| Compound | Space group | Theory | Volume [Å³/atom] | experimental value |
|---|---|---|---|---|
| Al₂Ga₃N₃As₂ | C2, no. 5 | HSE06 | 14.6 | - |
| Hg2GePbP4 | I-4 | PBEsol | 24.4 | - |
| Co₂Ni₃Cu₂Al₇ | Amm2, no. 38 | EAM (force field) | 13.4 | - |
| wurtzite InP | P63mc | GFN1-xTB (tight binding) | 26.7 | InP (F-43m): volume = 25.27 Å³/atom (diffraction) |
| Cu₄Ni | I4/m, no. 87 | HSE06 | 11.6 | - |
| HfZr₃Co₄Ni₄In₄ | P4̄3m, no. 215 | r²SCAN | 15.6 | - |
| Al₂Te₅ | I4/m, no. 87 | PBEsol | 30.5 | - |
| BeZn₄S₅ | I4̄m2, no. 119 | PBEsol | 18.1 | - |